Simulation summary

1. Si2N2O in Cmc21, at 16 GPa: PET-OMAD-S (machine-learned potential) lowest ω_opt(Γ) (< 0 if imaginary) 209.5 cm^-1
2. ordered Hf₀.₅Zr₀.₅Se₂ in P-3m1, applied [1-100]–[11-20] shear of +1.2%: PET-OMAD-S+D3(BJ) (machine-learned potential) lowest ω_opt(Γ) (< 0 if imaginary) 35.14 cm^-1
3. Ag₂NiSn in Fm-3m: GGA-PBE lowest ω_opt(Γ) (< 0 if imaginary) 91.51 cm^-1
4. EuZn₃ in Fm-3m: PET-OMat-S (machine-learned potential) lowest ω_opt(Γ) (< 0 if imaginary) 89.98 cm^-1
5. Sc₂AlN₃ in P-3m1, [1-100] axis strained uniaxially by +2%: GGA-PBEsol lowest ω_opt(Γ) (< 0 if imaginary) 179.2 cm^-1
6. Ba3HfTi2O9 in P4mm: r2SCAN+rVV10 lowest ω_opt(Γ) (< 0 if imaginary) -261.3 cm^-1
7. Ru₅Ir in R32: vdW-DF-C09 lowest ω_opt(Γ) (< 0 if imaginary) 161.3 cm^-1
8. SiGe3 in P-4m2: GFN1-xTB (tight binding) lowest ω_opt(Γ) (< 0 if imaginary) 71.25 cm^-1
9. orthorhombic BaCl2 in Pnma, +1.5% biaxial strain in the (100) plane: GGA-PBEsol lowest ω_opt(Γ) (< 0 if imaginary) 28.47 cm^-1, mean electronic dielectric constant ε_∞ 3.346, static refractive index n(0) averaged over directions 1.829 [observed: unstrained BaCl2 (α, Pnma): refractive index = 1.736]
10. In₂Ga₆Se₅S₃ in P3m1: SevenNet-0+D3(BJ) (machine-learned potential) lowest ω_opt(Γ) (< 0 if imaginary) 11.47 cm^-1
11. GeSiO4 in Cmmm, +1.2% uniaxial strain along [001]: MACE-MPA-0 (machine-learned potential) lowest ω_opt(Γ) (< 0 if imaginary) 194.7 cm^-1
12. InAlP2 in P-4m2: GGA-PBEsol lowest ω_opt(Γ) (< 0 if imaginary) 96.49 cm^-1, mean electronic dielectric constant ε_∞ 9.542
13. 2H-MoTe2 in P63/mmc, +2% biaxial strain in the (0001) plane, other dimensions held: LDA lowest ω_opt(Γ) (< 0 if imaginary) 23.46 cm^-1
14. SnSi4C5 in R3m: PET-OMAD-S (machine-learned potential) lowest ω_opt(Γ) (< 0 if imaginary) 96.84 cm^-1
15. YSc₄GaN₆ in Cmmm: GGA-PBEsol lowest ω_opt(Γ) (< 0 if imaginary) -139.0 cm^-1
16. CdBr₂, two-dimensional crystal, under an in-plane biaxial strain of -0.75%: PET-OMat-S (machine-learned potential) lowest ω_opt(Γ) (< 0 if imaginary) 69.22 cm^-1
17. Cs₂MoNaF₆ in Fm-3m, (111) biaxial strain, ε = +2.4%: GGA-PBE lowest ω_opt(Γ) (< 0 if imaginary) 60.75 cm^-1
18. Cs2Cu2Br3Cl3 in Fmm2: PET-OMAD-S (machine-learned potential) lowest ω_opt(Γ) (< 0 if imaginary) 38.23 cm^-1
19. Ba₂TiSnO₆ in Fm-3m, (001) biaxial strain, ε = +1.2%: GGA-PBEsol lowest ω_opt(Γ) (< 0 if imaginary) 110.5 cm^-1, mean electronic dielectric constant ε_∞ 5.348, static refractive index n(0) averaged over directions 2.313, Δn (n_e − n_o) 0.002
20. anatase HfO₂ in I4₁/amd, (001) biaxial strain, ε = -0.5%: MACE-MPA-0+D3(BJ) (machine-learned potential) lowest ω_opt(Γ) (< 0 if imaginary) 101.2 cm^-1
21. 4H-Ag in P6₃/mmc: GFN1-xTB (tight binding) lowest ω_opt(Γ) (< 0 if imaginary) 45.93 cm^-1
22. Sn₂SO₅ in C2/m: GGA-PBEsol lowest ω_opt(Γ) (< 0 if imaginary) 45.55 cm^-1
23. NaAgF₂ in P4/mmm: PET-MAD-S 1.6 (machine-learned potential) lowest ω_opt(Γ) (< 0 if imaginary) 80.79 cm^-1
24. BaSrNb₂O₆ in R-3m, at the lattice parameters of BaSrTi₂O₆: MACE-MPA-0 (machine-learned potential) lowest ω_opt(Γ) (< 0 if imaginary) -107.4 cm^-1
25. WS2 in P63/mmc: PBE+D3(BJ) lowest ω_opt(Γ) (< 0 if imaginary) 30.17 cm^-1, mean electronic dielectric constant ε_∞ 11.61, static refractive index n(0) averaged over directions 3.407 [observed: refractive index = 2.44 (layered, uniaxial, at 1550 nm, along c, spectroscopic ellipsometry); WS2 (3R, R3m): electronic permittivity = 19 (in the basal plane, 298 K, derived from reflectance at 0.83 um)]
26. rutile TiO₂ in P4₂/mnm: revPBE lowest ω_opt(Γ) (< 0 if imaginary) -140.4 cm^-1, mean electronic dielectric constant ε_∞ 7.818, static refractive index n(0) averaged over directions 2.796 [observed: electronic permittivity = 7.37 (rutile, weighted mean over directions), refractive index = 2.616 (rutile, at 589 nm, lower of two principal indices)]
27. LiInS₂ in P3m1: GGA-PBEsol lowest ω_opt(Γ) (< 0 if imaginary) 54.65 cm^-1
28. BiTeCl in P6₃mc, [0001] axis strained uniaxially by +1.5%: r2SCAN+D3(BJ) lowest ω_opt(Γ) (< 0 if imaginary) 17.50 cm^-1
29. TiAgAl₂ in P4/mmm, at a pressure of 3 GPa: SevenNet-0 (machine-learned potential) lowest ω_opt(Γ) (< 0 if imaginary) 99.88 cm^-1
30. HfSi5C6 in P3m1: GFN1-xTB (tight binding) lowest ω_opt(Γ) (< 0 if imaginary) 46.14 cm^-1
31. W₅Ta in Cmmm: PET-OMat-S (machine-learned potential) lowest ω_opt(Γ) (< 0 if imaginary) 64.24 cm^-1
32. Hf3NbO8 in P-4m2: CHGNet 0.3.0 (machine-learned potential) lowest ω_opt(Γ) (< 0 if imaginary) -42.32 cm^-1